Simulation summary

compound; space group; system; method; remark; largest spin moment on one atom [μB]; measured
rutile magnesium fluoride; -; substitutional bismuth impurity at the magnesium site, substituted fraction x = 1/8; TASK; doubtful: differences from other cells or methods may come from unequal k-meshes, smearings or other settings; 0.497; -
monoclinic ferric arsenate; P2_1/c; -; AM05; not the ground state; 3.948; ordered moment 4.01 μB (for Fe, 4.2 K, time-of-flight neutron powder diffraction)
monoclinic Ba2CuTeO6; C2/m; -; GGA-PBEsol; -; 0.592; -
hexagonal neptunium tribromide; P6_3/m; -; r²SCAN; -; 3.969; -